First-principles data

Within r2SCAN, BaCuScSe$_3$ (P2$_1$/m) is found to have a harmonic average of the effective mass of holes over crystal directions of 0.733 mₑ. Within PBEsol, Cd$_4$MgS$_4$Se (R3m) is found to have a lowest zone-centre optic mode frequency (negative when imaginary) of 28.23 1/cm. Cd5Se3Te2 (Imm2) (+0.8% biaxial strain in the (010) plane) was studied in DD-r2SCANH+SOC, where its calculated direct gap E$_g$,dir equals 1.423 eV. In experiments on CdSe0.6Te0.4 (hexagonal, P63mc), the band gap is 1.55 eV (film, optical absorption). LiBeSb (P4/nmm) was studied in PBEsol, where its lowest zone-centre optic mode frequency (negative when imaginary) equals 59.83 1/cm.